ordered Sn0.0625Ge0.1875Si0.75 in Cm, neutral antisite Sn on the Ge sublattice (site 3 of 3), 48-atom supercell, elemental reference states by PET-OMat-S (machine-learned potential) → energy of formation 0.5 eV
Sr6RhSb2 in P-62m by r2SCAN+SOC → average DOS within approximately ±0.2 eV of the Fermi level 0.750 states/eV per atom
ordered In0.5Al0.5As0.5Sb0.5 in P3m1, neutral antisite Al on the Sb sublattice, 36-atom simulation cell by r2SCAN meta-GGA → mean outward displacement of first-shell atoms from the defect site -0.067 Å, greatest distance moved by any host atom 0.163 Å
Ni3GeSi2 in P21/m by rev-vdW-DF2 → average DOS within approximately ±0.4 eV of the Fermi level 0.325 states/eV per atom
LaPt4Ga6 in P-6m2 by r2SCAN meta-GGA → bulk elastic modulus 144 GPa
stannite Cu2ZnGeSe4 in I-42m, In substituting for Zn, 1 in 4 by PET-MAD-S 1.6 (machine-learned potential) → energy of substitution 0.6 eV
CsVI3 in P63/mmc, (10-10) surface, 13.8 Å film by SevenNet-0+D3(BJ) (machine-learned potential) (remark: not the ground state) → surface energy 0.1 J m-2
C40 CrSi2 in P6222 by DD-r2SCANH → computed widest band gap in the vicinity of the Fermi level 0.813 eV, computed HOMO-LUMO gap 0.813 eV [expt.: band gap 0.3 eV (300 K)]
Rb2AgPS4 in P-1, (001) surface, 10.1 Å film by HSE06 hybrid DFT → computed electronic band gap 3.4 eV [expt.: bulk Rb2AgPS4 (P-1): band gap 2.6 eV (298 K, diffuse reflectance)]
Li3SbNi2O6 in C2/m by HSE06 hybrid DFT → computed widest band gap in the vicinity of the Fermi level 4.405 eV, computed HOMO-LUMO gap 4.405 eV, max. atomic spin moment ms 1.724 μB [expt.: ordered moment 1.62 μB (for Ni, at a low temperature, by neutron diffraction, on a powder)]
MgSnO2 in Aem2, neutral O vacancy defect (5-fold site), 32-atom simulation cell by r2SCAN+D3(BJ) → computed widest band gap in the vicinity of the Fermi level 1.031 eV, computed HOMO-LUMO gap 1.031 eV
ordered Zr0.5Ti0.5MoC2 in P-1, Hf substituting for Zr, sublattice concentration 1/4 by DFT (PBEsol) → average DOS within approximately ±0.4 eV of the Fermi level 0.336 states/eV per atom
FeCo5Pd2 in P3m1 by r2SCAN meta-GGA → average DOS within approximately ±0.2 eV of the Fermi level 0.853 states/eV per atom, spin polarisation of the electronic states near the Fermi level -67.18 %, max. atomic spin moment ms 3.017 μB
TiTaMnIr, (110) surface slab, approximately 9 Å thick, with Co on the outermost Ir sites by DFT-LDA → magnetic moment 0.0 μ_B/atom
calcite-type iron(III) borate, neutral O vacancy defect, 40-atom supercell, elemental reference states by DFT (PBEsol) (remark: doubtful) → energy of formation 3.8 eV
Ti2Co7, (001) surface slab, approximately 12 Å thick, with Cu on the outermost Co sites by r2SCAN meta-GGA (remark: doubtful) → E_vac − EF 4.9 eV